Computed values

Ge₃Si₃N₈ (Cc), (001) biaxial strain, ε_∥ = +3%, ε_⊥ = 0 by DFT-PBEsol -> avg. NN distance r_NN 1.790 Å, shortest N–neighbor distance in the first coordination shell 1.755 Å, longest N–X distance (X = first-shell neighbor) 1.914 Å
SiGe₅N₈ (Pm), (010) biaxial strain, ε = -0.75% by DFT-r2SCAN -> V/N 11.9 Å³/atom
Ta3CN2 (Imm2), Imm2 order with 50% unlike pairs by DFT-PBEsol -> density of electronic states g(E) within roughly 0.4 eV on either side of the Fermi level 0.394 states/eV per atom
hexagonal BN by DFT-r2SCAN -> computed direct band gap 4.127 eV [observed: BN (hexagonal (layered), P63/mmc): smallest direct gap 6.42 eV (film, 300 K, photocurrent excitation spectroscopy)]
InGaS2, sheet, on the lattice of InGaSe2 by DFT (LDA) -> frequency of the lowest Γ-point optical mode (negative values denote imaginary frequencies) 54.87 cm^-1
CoAgCu2 (Pmm2), -1.6% uniaxial strain along [001] by DFT-PBEsol -> unit-cell edge length a 2.575 Å, b-axis length 4.254 Å, cell parameter along the c axis 4.559 Å, density ρ 9.772 g/cm3, avg. NN distance r_NN 2.529 Å, shortest Co–neighbor distance in the first coordination shell 2.555 Å
Sc₂Cl₃Br₃ (R3) by vdW-DF-cx -> ΔE_f -2.43 eV/atom
VPO₅ (C2/c) by WC (remark: doubtful) -> directionally averaged hole effective mass (harmonic mean) 2.335 mₑ
MoRu (P-6m2) by DFT (LDA) -> density of electronic states g(E) within roughly 0.2 eV on either side of the Fermi level 0.907 states/eV per atom, average v_F 5.043 10⁵ m/s
Ga₃PNSb (Cm) by MACE-MPA-0 (machine-learned potential) -> frequency of the lowest Γ-point optical mode (negative values denote imaginary frequencies) 68.28 cm^-1
HfZrSe₄, 2D sheet, +3% uniaxial strain along the shortest lattice vector, other dimensions fixed by DFT (LDA) -> valence band maximum below the vacuum level 5.67 eV
BiAuPdSn (P3m1) by DFT-PBE -> V/N 23.6 Å³/atom
AlIn₃P₄ (P4̄3m), +1% strain applied along the [110] axis by GW (G0W0 from PBEsol) -> computed E_g 1.74 eV [observed: AlIn3P4 (alloy, P63mc): band gap 2.05 eV (nanostructure, 300 K, cathodoluminescence)]
Hf₃W₃Zr₂C₄ (P3m1) by SCAN -> density of electronic states g(E) within roughly 0.4 eV on either side of the Fermi level 0.607 states/eV per atom
CuGaTe₂ (R3m) by RPBE -> density of electronic states g(E) within roughly 0.2 eV on either side of the Fermi level 0.174 states/eV per atom, average v_F 4.135 10⁵ m/s
Al₅P₃As₂ (R3m) by DFT-PBEsol -> electron band mass 0.32 mₑ
SnSi2Ge3 (I-4m2) by DFT (LDA) -> Voigt–Reuss–Hill shear modulus 48.06 GPa, E_Hill 118.7 GPa, elastic constant C11 146.6 GPa, elastic constant C12 25.90 GPa, elastic constant C13 50.85 GPa, elastic constant C33 122.4 GPa
VSe₂, 2D sheet, biaxial strain ε_∥ = +1.6% by DFT-HSE06 (remark: not the ground state; doubtful: this k-mesh is coarse for a metal) -> workfunction 4.74 eV
WMoO4 (P-3m1) by PET-MAD-S 1.6+D3(BJ) (machine-learned potential) -> elastic constant C44 9.57 GPa, Poisson's ratio from the Hill-averaged bulk and shear moduli 0.229
Pb₂ZrHfO₆ (R3m) by HSE06@PBE -> computed E_g 4.12 eV
Cs2RhCl3I3 (R3m) by DFT-PBEsol (remark: doubtful: the smearing may have much effect on the result) -> net magnetic moment μ 0.11 Bohr magnetons per atom
Co₂Ni₃Si₁₀ (I4/mmm), (001) biaxial strain, ε = -3% by DFT-PBEsol -> density of electronic states g(E) within roughly 0.4 eV on either side of the Fermi level 0.205 states/eV per atom, strain energy 17.04 meV per atom, direction-averaged in-plane stress σ_ip (positive for tension) -7.342 GPa
HfS2, sheet, +1% uniaxial strain along a shortest lattice vector by DFT-PBEsol (remark: doubtful) -> computed E_g 1.13 eV
SnGeSb₄Te₈, 2D sheet, +2% uniaxial strain along the shortest lattice vector, other dimensions fixed by HSE03 -> CBM depth below vacuum 4.41 eV
HfZrGe₂O₈ (I4̄) by DFT-r2SCAN -> unit-cell edge length a 4.863 Å, cell parameter along the c axis 10.54 Å, density ρ 7.239 g/cm3, avg. NN distance r_NN 1.835 Å, shortest Ge–neighbor distance in the first coordination shell 1.775 Å, longest Ge–X distance (X = first-shell neighbor) 1.775 Å
SnSiSe₄ (C2), (010) biaxial strain, ε_∥ = -4.5%, ε_⊥ = 0 by DFT-PBEsol -> strain energy 14.46 meV per atom, direction-averaged in-plane stress σ_ip (positive for tension) -1.779 GPa
Nb₃TaO₈ (C222), (100) biaxial strain, ε = +1% by PET-OMat-S (machine-learned potential) -> strain energy 1.539 meV per atom, direction-averaged in-plane stress σ_ip (positive for tension) 1.895 GPa
TiNbCo₄ (F4̄3m), (001) biaxial strain, ε_∥ = +1.5%, ε_⊥ = 0 by SevenNet-l3i5 (machine-learned potential) -> strain energy 7.294 meV per atom, direction-averaged in-plane stress σ_ip (positive for tension) 6.076 GPa
Ti₂CN (Cmmm) by GFN1-xTB (tight binding) -> relative energy E_rel (reference: Cm ordering) 3.854 meV per atom
TaCrMo₂N₄ (P6̄m2), -2.25% strain applied along the [112̄0] axis by DFT-PBEsol -> unit-cell edge length a 2.818 Å, cell parameter along the c axis 11.15 Å, density ρ 10.56 g/cm3, avg. NN distance r_NN 2.111 Å, shortest Ta–neighbor distance in the first coordination shell 2.158 Å, longest Ta–X distance (X = first-shell neighbor) 2.174 Å
Na₂Ti₂Sb₂O (I4/mmm), (001) biaxial strain, ε = +1.2% by DFT-PBE -> unit-cell edge length a 4.198 Å, cell parameter along the c axis 16.66 Å, density ρ 4.539 g/cm3, avg. NN distance r_NN 2.595 Å, shortest Sb–neighbor distance in the first coordination shell 2.908 Å, longest Sb–X distance (X = first-shell neighbor) 3.586 Å [observed: unstrained Na2Ti2Sb2O (I4/mmm): a = 4.153, c = 16.56 Å (diffraction)]
La₂ReO₅ (I4/m), -1.5% strain applied along the [110] axis by PET-OMAD-S (machine-learned potential) -> V/N 15.2 Å³/atom